1. GeI3(001) slab (Pnma): r²SCAN+rVV10 γ_surf 0.13 J m-2
2. Zr5Al3N (P63/mcm): DFT (LDA) bulk modulus K 127 GPa
3. LaBiO3 (R3c): DFT-r2SCAN atomic volume 17.1 Å³ per atom
4. Na4Li5(BO3)3 (C2/c): DFT-r2SCAN magnetic moment 0.00 μB per atom
5. TlSeS(201) slab (C2): r²SCAN+rVV10 γ_surf 0.28 J m-2
6. Ti4ON3 (Pm-3m): PBEsol+DMFT at 600 K proportion of states on the magnetic ions at the poorer edge of the DMFT band gap, defined as 0 if the gap is absent or set by a broad band 0.00 %
7. gamma-FeO2H (Cmc2_1): r²SCAN+U+rVV10 E_form -1.46 eV atom⁻¹; vs experiment: formation enthalpy -549.6 kJ/mol (at 298 K, by acid-solution calorimetry)
8. ThS (Fm-3m), compare: mixture: DFT (LDA) volume in the local-density approximation 22.28 Å³ per atom, formation energy in the local density approximation -2.014 eV atom⁻¹; vs experiment: volume 22.80 Å³/atom (diffraction), formation enthalpy -399.6 kJ/mol (298 K)
9. Sb2C4O5F12 (C2/c): DD-r²SCANH with spin-orbit coupling theoretical energy gap 9.76 eV
10. NiV2O6 (P-1): r²SCAN+U ρ 4.36 g cm⁻³, signed distance to the hull of all other phases (positive above) 0 meV/atom
11. Mn3Ni2O8 (C2/m): r²SCAN+U bulk modulus K 157 GPa
12. Al7Co2Fe2 (R-3m): DFT-r2SCAN E_form -0.12 eV atom⁻¹
13. Ni3CoMn4Ge4 (Pm): DFT-r2SCAN (remark: the magnetic order is undecided) magnetic moment 0.00 μB per atom
14. ZrZn (Pm-3m): DFT-r2SCAN E_form -0.32 eV atom⁻¹
15. Ag3Cl2F (I4/mmm): DFT-r2SCAN magnetic moment 0.00 μB per atom
16. Ti3HfN4 (Cmmm): DFT-r2SCAN elastic shear modulus 190 GPa, E 467 GPa
17. CdCsAs (P4/nmm): r²SCAN+rVV10 bulk modulus K 26 GPa
18. Ti6C5(10-1) slab (C2/m): DFT-r2SCAN work function 3.93 eV
19. Ta4Mn3Os (Pmmm), (001) surface, no spin: DFT-r2SCAN γ_surf 2.93 J m-2
20. rock-salt LiCl (Fm-3m): r²SCAN+rVV10 atomic volume 16.4 Å³ per atom; vs experiment: volume 17.00 Å³/atom (diffraction)
21. Gd2Ru2O7 (Fd-3m): DFT-r2SCAN theoretical smallest direct gap 0.34 eV, theoretical band gap including spin-orbit coupling 0.13 eV
22. V2OF5 (P1): DFT-HSE06 theoretical smallest direct gap 3.09 eV, ρ 3.30 g cm⁻³, signed distance to the hull of all other phases (positive above) 3 meV/atom
23. Bi2PdCa (P4/nmm): r²SCAN+rVV10 theoretical energy gap 0.00 eV
24. In2Se2S (I4_1md): DFT-r2SCAN E_form -0.66 eV atom⁻¹